Simulation summary

Task: estimate the TM result for GeSbScTe₄ in #160 (remark: doubtful: it includes the strain energy of another functional's geometry).
Answer: heat of formation -0.50 eV atom⁻¹

Q: What does DFT-HSE06 give for Pb₃SeTe₂ in #71 ((001) biaxial strain, ε = -1%)?
A: The computed smallest direct gap is 0.881 eV, the E_strained − E_unstrained is 1.841 meV atom⁻¹ and the mean in-plane stress σ_∥ (positive = tensile) is -0.912 GPa.

Q: What does DFT-PBEsol give for Rh₂RuTi in #123?
A: The lowest zone-center optical phonon frequency (negative if imaginary) is 156.6 cm⁻¹, the phonon-induced electrical resistivity parallel to the basal plane at room temperature is 16.66 μΩ-cm, the ρ_ph(300 K) along c is 14.21 μΩ-cm, the e-ph coupling constant is 0.656 and the electron MFP at room temperature is 4.567 nm.

Q: What does DFT-HSE06 give for ordered Sn₀.₃₇₅Si₀.₆₂₅ in #160 (2 GPa)?
A: The computed bandgap energy is 0.64 eV.

Q: What does optB88-vdW give for GaNbO₄ in #216?
A: The cell volume per atom is 25.8 Å3/atom.
In experiments on GaNbO4 (C2), the volume is 12.59 Å³/atom (diffraction).

Task: estimate the PBEsol+DMFT result for Mn4SSe3 in Cm (remark: not the ground state).
Answer: computed bandgap energy 2.40 eV

Q: What does DFT-PBEsol give for AlMoN₂Ti₂ in #44 (16 GPa)?
A: The lowest zone-center optical phonon frequency (negative if imaginary) is 168.7 cm⁻¹.

Task: estimate the PET-OMAD-S (machine-learned potential) result for rhombohedral AlBiO₃ (remark: without LO-TO splitting).
Answer: ω_max(Γ) 713 cm⁻¹

Q: What does PET-OMAD-S (machine-learned potential) give for GaInN₆Sc₄ in #156?
A: The elastic stiffness constant C44 is 110.7 GPa, the Hill-averaged Poisson ratio is 0.238, the longitudinal wave velocity of the polycrystalline aggregate is 7.960 km s⁻¹, the polycrystalline shear wave velocity is 4.668 km s⁻¹ and the θ_D from the mean sound velocity is 690.9 K.

Q: What does RPA@PBEsol give for ordered MnAl₀.₇₅In₀.₂₅ in #139 (remark: doubtful: it includes the strain energy of another functional's geometry)?
A: The enthalpy of mixing ΔH_mix from the P4/mmm end members MnAl and MnIn is 41.63 meV atom⁻¹.

Q: What does HSE06+D3(BJ) give for ZrS2 in R-3m?
A: The cell volume per atom is 21.6 Å3/atom.

Task: estimate the DFT-r2SCAN result for Hg₂Se₃TeZn₂ in #6.
Answer: ⟨d_NN⟩ (Hg site, 4-fold coordination) 2.680 Å

Q: What does MS-B86bl give for Mo2TiS3Se3 in R3 (remark: doubtful: it includes the strain energy of another functional's geometry)?
A: The heat of formation is -0.64 eV atom⁻¹.

Task: estimate the PBEsol0 result for HgI₆PdTl₂ in #12.
Answer: computed smallest direct gap 2.805 eV

Q: What does PET-MAD-S 1.6 (machine-learned potential) give for AgCu₂I₄ in #111 ((001) biaxial strain, ε = +1.2%)?
A: The lowest zone-center optical phonon frequency (negative if imaginary) is 43.82 cm⁻¹.

Q: What does MACE-MPA-0 (machine-learned potential) give for SrPt2Hg3 in P6/mmm (+3.38% shear strain between [0001] and [11-20]) (remark: without LO-TO splitting)?
A: The ω_max(Γ) is 149 cm⁻¹.